Crystal	Space group	Case	observed	Method	Computed band gap [eV]
KAgSe	Cmcm	-	-	HSE06	2.52
Co2NbSi2	I4/mmm	on the lattice of Co2HfSi2	-	HSE12s	0.00
TiMoS2Te2	P3m1	-	-	HSE06+D3(BJ)	0.18
theta-manganese mononitride	-	+0.8% biaxial strain in the (001) plane	-	HSE06	0.00
Cs4IrO4	C2/m	-	-	r2SCANh	1.84
vacancy-ordered double perovskite cesium hexachloroplumbate(IV)	Fm-3m	-	-	GW (G0W0@r2SCAN)	3.79
Cu3AuInSn	P3m1	-	-	r2SCAN+SOC	0.00
Na3AsS4	I-43m	-	-	HSE06	2.85
Mg2AsH	R-3m	on the lattice of Mg2PH	-	WC	1.47
nitrogen (N)	Cmcm	+3% uniaxial strain along [010], other dimensions held	N2 (Pa-3): optical gap 8.5 eV (film, 6 K, VUV absorption)	B1WC	9.27
HfSnO	P3m1	-	-	HSE06	0.00
AgCuAl6	P4/mmm	-	-	M06-SX	0.00
V2Au	C2/m	-1.6% uniaxial strain along [001]	-	PBEsol	0.00
RaSnF6	R-3	at 3 GPa	-	SOGGA11-X	10.03
MgLiCuSnS4	I-4	-	-	HSE06	2.29
Zr3In	P63/mmc	-	-	HSE03	0.00
TiSiO4	Cmmm	+1.5% shear strain between [010] and [001]	-	HSE06	2.66
RbVTe3	C2221	on the lattice of CsVTe3	-	HSE06	0.00
Ta2Nb	I4/mmm	-	-	LDA (VWN)	0.00
Ga4NSb3	Pmm2	-	-	r2SCAN+SOC	0.00
TiMoSi2C4	P3m1	at 8 GPa	-	vdW-DF2	0.00
NbWV4	F-43m	on the lattice of MnWV4	-	r2SCAN	0.00
ordered Sc0.5Al0.5N	P3m1	-	-	evGW0@r2SCAN	4.51
1T-hafnium diselenide	-	-	band gap 1.13 eV (CdI2 type, indirect, optical absorption)	LDA	0.00